First-principles data

When Lu4SeS3 (Pm-3m) is calculated with DFT-PBEsol, the D(E) averaged from about 0.4 eV below to about 0.4 eV above EF is 0.391 states/eV per atom, the arithmetic mean of the Voigt and Reuss shear moduli is 43.22 GPa, the E_Hill is 114.3 GPa, the frequency of the highest optical mode at Γ in the computed cell is 281.2 cm^-1, the alloy formation enthalpy from the Fm-3m parent compounds LuS and LuSe is 22.63 meV per atom and the polycrystalline Poisson's ratio ν (Hill average) is 0.323.

When Sr3Pd6Sn3AsP2 (Fmm2, #42) is calculated with PET-MAD-S 1.6 (machine-learned potential), the bulk modulus is 76 GPa.

When a MgPt2Zn2Ga2(11-20) slab (R-3m, #166) (8.6 Å thick film) is calculated with r²SCAN+D3(BJ)-ATM (remark: doubtful: it includes the strain energy of another functional's geometry), the E_surf is 1.34 J m-2.

We ran AM05 on a (11-20)-oriented film of HgSnBi2 (≈9-Å-thick layer, film plane {110} in the underlying cubic frame, outermost Hg exchanged for Mg) (remark: doubtful) and found that its D(E) averaged from about 0.2 eV below to about 0.2 eV above EF is 0.551 states/eV per atom.

When a CaZrP(100) slab (P4/nmm, #129) (10.3 Å thick film) is calculated with DFT-r2SCAN, the E_surf is 1.27 J m-2.

We ran r²SCAN0 on a neutral Se-on-Te antisite (site 4 of 4) in MgZn5Se2Te4 (P3m1) (36-atom cell) and found that its calculated max. energy gap near EF is 2.677 eV and its calculated energy gap between occupied and unoccupied states is 2.677 eV.

When the point defect V_Cu[0] (next to 10 Cu and 2 Sn) in Cu7Sn (Fm-3m, #225) (Sn-rich case, periodic cell with 32 atoms) is calculated with r²SCAN+SOC (remark: doubtful: it includes the strain energy of another functional's geometry), the formation energy E_f is 0.76 eV.

We ran DFT-r2SCAN on the point defect V_H[0] in BaHAt (P4/nmm, #129) (supercell size: 24 atoms) and found that its average outward displacement of the defect's nearest neighbors is 0.045 Å and its largest displacement of a host atom is 0.045 Å.

We ran DFT-HSE06 on Rb2Ba3Cu2Sb2S10 (P-1, #2) and found that its cell length a is 7.413 Å, its lattice parameter b is 8.863 Å and its c-axis lattice parameter is 9.328 Å.

When a 2D slab of SrBi2O4 (R-3m, #166) (layer count 2) is calculated with HSE06+D3, the calculated minimum direct energy gap is 3.892 eV and the mh* (harmonic average over directions) is 0.745 m_e.

When Ba8CaSe3Te6 (P31m, #157) is calculated with r²SCAN+D4 (remark: doubtful: it includes the strain energy of another functional's geometry), the heat of formation is -2.16 eV atom⁻¹.

We ran BEEF-vdW on a HfAu5(100) slab (C2/m, #12) (8.8 Å thick film) and found that its D(E) averaged from about 0.2 eV below to about 0.2 eV above EF is 0.494 states/eV per atom.

We ran DFT-r2SCAN on a Sr2Ti2As2OF2(100) slab (I4/mmm, #139) (6.0 Å thick film) and found that its work function is 3.05 eV.

We ran DFT-HSE06 on AlB2SbAs2 (Cm) (remark: doubtful: it relaxed to a cell whose proportions differ from the given one's by over 8%) and found that its mean atomic volume is 17.9 A^3/atom.

We ran HSE12s on Ra2PdO3 (Immm) and found that its calculated minimum direct energy gap is 2.519 eV.

We ran TM on the point defect V_Mg[0] (site 2 of 2) in MgCrO4 (C2/m, #12) (supercell size: 24 atoms) and found that its calculated energy gap between occupied and unoccupied states is 0.258 eV.

When a (11-20)-oriented film of Ti6GaN (film thickness ~12 Å, plane indexed on the ordered lattice) is calculated with optB88-vdW, the work function is 3.82 eV.

When the point defect Cd_Ag (next to 6 Ag and 6 Co) in Co5Ag2Cu (P3m1, #156) (25% Cd doping) is calculated with DFT-r2SCAN, the D(E) averaged from about 0.4 eV below to about 0.4 eV above EF is 0.658 states/eV per atom, the spin polarisation of the electronic states near the Fermi level is -61.27 %, the net spin magnetic moment per cell is 18.44 Bohr magnetons and the highest spin magnetic moment among all atomic sites is 2.087 Bohr magnetons.

We ran DFT-HSE06 on Cs2SrZn2S4 (C2/m, #12) and found that its calculated band gap is 3.55 eV.

We ran DFT-HSE06 on In2NbVO8 (Amm2, #38) and found that its mean atomic volume is 14.3 A^3/atom.

When the point defect V_Y[0] in YRh2Zn3 (P6/mmm, #191) (supercell size: 36 atoms) is calculated with DFT-r2SCAN, the average outward displacement of the defect's nearest neighbors is 0.005 Å and the largest displacement of a host atom is 0.060 Å.

When the point defect Zn_Au in Ba2CaAu (P4/mmm, #123) (substituted fraction x = 1/8) is calculated with optB88-vdW, the D(E) averaged from about 0.4 eV below to about 0.4 eV above EF is 1.014 states/eV per atom.

We ran DFT-r2SCAN on the point defect W_V in MgVO3 (Cmcm, #63) (substituted fraction x = 1/8) and found that its substitutional energy is 3.45 eV.

We ran DFT-r2SCAN on a neutral La-on-Y antisite in Mg5LaY2 (I4/mmm) (40-atom cell) and found that its average outward displacement of the defect's nearest neighbors is 0.035 Å and its largest displacement of a host atom is 0.073 Å.

When a NbAu2Zn3(101) slab (P4/mmm, #123) (8.3 Å thick film) is calculated with SOGGA (remark: doubtful: it includes the strain energy of another functional's geometry), the E_surf is 1.71 J m-2.

When Mo (Im-3m) is calculated with WC, the D(E) averaged from about 0.4 eV below to about 0.4 eV above EF is 0.693 states/eV per atom.

When a (10-10) film of Hf2ZnC (about 8 Å thick (on the ordered crystal's own axes), with In for the outermost Zn) is calculated with DFT-PBEsol, the work function is 4.03 eV.

Measurements on Ca3SiO (Pnma) find a volume of 20.98 Å³/atom (diffraction). When Ca3SiO (Imma) is calculated with MS1, the mean atomic volume is 21.3 A^3/atom.

We ran DFT-PBEsol on Co5Se8 (F-43m) and found that its D(E) averaged from about 0.4 eV below to about 0.4 eV above EF is 0.668 states/eV per atom, its arithmetic mean of the Voigt and Reuss shear moduli is 33.37 GPa, its E_Hill is 86.81 GPa, its stiffness matrix element C11 is 109.7 GPa, its stiffness matrix element C12 is 54.12 GPa and its stiffness matrix element C44 is 37.69 GPa.

We ran DFT-HSE06 on Pb4MgS3Se2 (I4mm, #107) and found that its mean atomic volume is 26.4 A^3/atom.

We ran DFT-PBEsol on VCoPtPd (I-4m2) (remark: doubtful) and found that its mean atomic volume is 13.1 A^3/atom.

We ran SevenNet-0 (machine-learned potential) on the point defect In_Pd[0] (site 4 of 5) in MgPd14In (P4/mmm, #123) (32-atom simulation cell, with respect to the elemental phases) and found that its formation energy E_f is -0.54 eV.